{"compound": "Nb2CP MAX phase", "method": "r2SCAN", "density [g/cm³]": 6.952, "mean distance to the nearest neighbour [Å]": 2.316, "lattice constant a [Å]": 3.306, "lattice constant c [Å]": 11.55, "mean distance from the P site to its 6 nearest neighbours [Å]": 2.582, "measured": "density = 7.09 g/cm³ (theoretical density from lattice parameters), a = 3.28, c = 11.5 Å (powder)"}
{"compound": "orthorhombic GdScO3", "system": "+1.6% uniaxial deformation along [010]", "method": "r2SCAN", "net moment [μB/atom]": 1.40}
{"compound": "Ge2SSe", "space_group": "R-3m", "method": "PBEsol", "lowest optical phonon at the zone centre (negative if imaginary) [cm⁻¹]": -83.65}
{"compound": "Ca2In3As3", "space_group": "No. 99", "system": "[110] axis strained by +1%, remaining dimensions unchanged", "method": "r2SCAN", "density of states within about 0.2 eV of the Fermi level [states/eV per atom]": 0.262}